First-principles data

trigonal Y2CN2O2 (P-3m1); MS-B86bl; atomic volume: 14.2 Å^3/atom
tetragonal MnNaSb (P4/nmm), under uniaxial strain of -1.5% in the [100] direction; B3LYP; atomic volume: 27.6 Å^3/atom
orthorhombic AlBa2Si (Amm2); PBEsol+D3(BJ); mean density of states in a window of roughly ±0.2 eV centred on EF: 0.846 states/eV per atom; mean carrier speed at the Fermi energy: 2.225 10⁵ m/s
anti-NiAs-type NbN, under uniaxial strain of +1.5% in the [1-100] direction; CHGNet 0.3.0 (machine-learned potential); atomic volume: 10.9 Å^3/atom [experiment: unstrained NbN (P63/mmc): volume 10.55 Å³/atom (diffraction)]